Calculated properties

Sr6BiFe(BO3)6 (R-3) by r2SCAN meta-GGA => volume 12.5 Å3/atom
Y3C2 (P-3m1) by optB86b-vdW => volume 20.5 Å3/atom
Hf9W4Co (P63/mmc) by r2SCAN meta-GGA => total magnetic moment per atom 0.00 μ_B/atom
In3Se2S2 (C2/m) by r2SCAN meta-GGA => ρ_calc 5.35 g/cm³, ΔE vs. competing phases 45 meV per atom, cohesive energy of the solid 3.27 eV per atom
AlB2-type MoB2 by derived from r2SCAN, and from the RPA on the lowest face (on RPBE's orbitals, with r2SCAN's relaxation) => shear modulus × atomic spacing / surface energy (RPA) 27.5
CuGeAsS (I212121) by r2SCAN meta-GGA => volume 20.1 Å3/atom
ZrPdSn (F-43m) by r2SCAN meta-GGA => ρ_calc 8.18 g/cm³, ΔE vs. competing phases -164 meV per atom, cohesive energy of the solid 5.21 eV per atom [measured: density = 8.32 g/cm³ (AgAsMg type, powder, X-ray density)]
SrAlSiN3 (P2_1) by HSE06 (on a learned potential's structures, which DFT didn't relax again where its forces were small, with any size correction from that potential's own relaxations, and in HSE06's lattice) => copper interstitial migration energy along the most favorable pathway (HSE06) 1.47 eV
L12 Mn3Ge (Pm-3m) by r2SCAN meta-GGA => total magnetic moment per atom 0.00 μ_B/atom [measured: Mn3Ge (D0_22, I4/mmm): saturation moment per atom = 0.23 μB (298 K, composition Mn3.4Ge)]
Nb5W3 (Cmmm), (001) surface by the study of adsorption in HSE06+D4 (starting from r2SCAN's structures) (remark: on one of two sides that nearly tie) => HSE06+D4 adsorption energy of nitrogen -2.17 eV, HSE06+D4 adsorption energy of oxygen -2.44 eV, HSE06-D4 adsorption energy of N relative to that of O 0.276 eV
(10-2) ScSe3 surface (P2_1/m) by r2SCAN+rVV10 => work function φ 5.72 eV
Ga7AlSe20 (Cm), (10-1) surface by r2SCAN+rVV10 (remark: may be polar) => surface energy per unit area 0.25 J/m2
LiYI4 (P2/c) by an estimate of Ce³⁺'s light (r2SCAN+U ΔSCF and a learned potential's force constants, scaled to measurement) => estimated Ce³⁺ 5d→4f emission energy 3.03 eV
ZrAl2 (Fd-3m) by r2SCAN meta-GGA => ΔEf -0.60 eV per atom [measured: ZrAl2 (C14 Laves, MgZn2 type (hP12), P63/mmc): formation enthalpy = -168.9 kJ/mol (298 K, solution calorimetry in liquid Al)]
SrCa3O4 (Pm-3m), interstitial H by the study of a defect (r2SCAN, against HSE06's band edges) => defect formation enthalpy at mid-gap EF under the growth conditions most favourable to the defect 1.52 eV
Heusler Ru2TaGa (Fm-3m) by r2SCAN meta-GGA => total magnetic moment per atom 0.00 μ_B/atom